DFT results

compound  space group  functional  calculated band gap [eV]  lab value
NbCsN2  Fd-3m  hybrid DFT (HSE06)  2.60  -
Cs3SeS2  P31m  r2SCAN+rVV10  1.49  -
BeMgSiC2  P3m1  HSEsol  2.15  -
FeClF2  I41/amd  r2SCAN+U  2.59  -
SnHgSr  P3m1  DFT (r2SCAN)  0.00  -
laffittite (HgAgAsS3)  -  hybrid DFT (HSE06)  2.08  band gap = 1.9 eV (powder)
Bi2SnSe4  R-3m  r2SCAN+rVV10  0.57  -
RbMnBi  P4/nmm  hybrid DFT (HSE06)  1.08  -